Computed values

| compound | space group | system | theory | remark | computed band-gap energy [eV] | lab value |
|---|---|---|---|---|---|---|
| SnPtSSe3 | Pm | isolated sheet, 2 layers | HSE06@PBE | doubtful: the k-points may have missed a band edge, or a crossing of bands | 1.5 | - |
| InAlPAs | R3m | - | DFT-HSE06 | - | 1.4 | - |
| FeB-type titanium monosilicide | Pnma | (001) face, 14.9 Å film | DFT-PBEsol | - | 0.0 | bulk TiSi (Pnma): band gap = 0 eV (metallic, no gap) |
| hcp Ni | P63/mmc | (0001) surface, 8.0 Å film | DFT (LDA) | - | 0.0 | bulk Ni (phase not stated): band gap = 0 eV (a metal, no gap) |
| YSc2InN4 | I4/mmm | (100) face, 11.6 Å film | RPBE | - | 1.0 | - |
| RbCdF3 (rubidium cadmium fluoride) | Pm-3m | - | DFT-PBEsol | - | 3.0 | - |
| SnSi | F-43m | - | HSE06@PBE | - | 0.9 | - |
| MgCdZn4O6 | Cm | - | DFT-PBE | - | 0.7 | - |
| Cd2SSe | Pmn2_1 | (100) face, 8.4 Å film | rVV10 | - | 1.4 | - |
| antifluorite Mg2Sn | Fm-3m | (111) surface, 3.9 Å film | optB88-vdW | doubtful: the gap is so narrow that the bands may be crossed or inverted | 0.0 | bulk Mg2Sn (antifluorite, Fm-3m): band gap = 0.36 eV (0 K) |
| In3GaAl4P6As2 | Cm | - | DFT-HSE06 | - | 1.9 | - |
| Li4Zn4AsP3 | P-43m | - | RPBE | - | 1.1 | - |
| vacancy-ordered double perovskite rubidium hexachlorotellurate | Fm-3m | (111) face, 12.2 Å film | HSE06@PBE | - | 3.4 | bulk Rb2TeCl6 (Fm-3m): optical gap = 2.38 eV (300 K, diffuse reflectance) |
| Ga2TeSe | R3m | isolated sheet, 1 layer | HSE06@PBE | - | 1.9 | GaTe0.5Se0.5 (alloy, monoclinic, C2/m): band gap = 1.8 eV (nanostructure, photoluminescence) |
| Zr2TiSnN4Cl4 | Fmm2 | sheet, 2 layers | DFT-HSE06 | - | 2.4 | - |
| hexagonal diamond silicon | P6_3/mmc | - | GW (G₀W₀@PBE) | - | 0.9 | band gap = 1.2 eV (4-layer polytype, optical transmission) |
| K4HgP2 | R-3m | (11-20) face, 11.2 Å film | HSE06@PBE | - | 1.2 | - |
| zircon (ZrSiO4) | - | - | DFT-PBE | - | 4.9 | band gap = 6.5 eV (body-centred tetragonal, approximate) |
| BiSbTe3 | R3m | sheet, 1 layer | PBEsol+D3(BJ) | - | 0.8 | - |
| zircon-type scandium phosphate | - | - | DFT-PBEsol | - | 4.7 | optical gap = 7.5 eV (powder, exciton peak in VUV luminescence excitation spectrum) |
| SiGeN2O | P21 | - | DFT-r2SCAN | - | 4.5 | - |
| Zn2STe | R3m | (11-20) face, 4.0 Å film | HSE06@PBE | - | 3.6 | bulk ZnS0.5Te0.5 (alloy): band gap = 2.36 eV |
| Mg4TeSSe2 | I-42m | - | r2SCAN+rVV10 | - | 3.1 | - |
| PtMo3Te5Se3 | Pm | - | vdW-DF | - | 0.0 | - |
| tetragonal zirconia | - | - | GLLB-SC | - | 7.2 | band gap = 5.8 eV (tetragonal) |
| zinc-blende boron arsenide | - | (110) face, 20.4 Å film | DFT-PBEsol | - | 0.2 | BAs (cubic, F-43m): band gap = 2.1 eV (single crystal, (110) face, approximate, interior of cleaved surface, p-type, possible tip-induced band bending, scanning tunnelling spectroscopy) |
| fcc tin | - | (311) face, 8.6 Å film | DFT-PBEsol | - | 0.0 | bulk Sn (α, Fd-3m): band gap = 0.0 eV (300 K) |
| BiSi2TaO8 | I-4m2 | - | HSE06@PBE | - | 3.1 | - |
| delta-gallium selenide | P6_3mc | isolated sheet, 3 layers | PBE0@PBE | - | 2.8 | GaSe (P63mc): band gap = 3.0 eV (film, 2 layers, 77 K, scanning tunnelling spectroscopy) |
| Cd2Mg3ZnO6 | P1 | - | HSE06@PBE | - | 2.8 | - |
| GaAl2P2N | Imm2 | (100) face, 5.4 Å film | DFT-PBEsol | - | 0.2 | - |
| antifluorite sodium sulfide | Fm-3m | - | DFT-r2SCAN | - | 3.1 | - |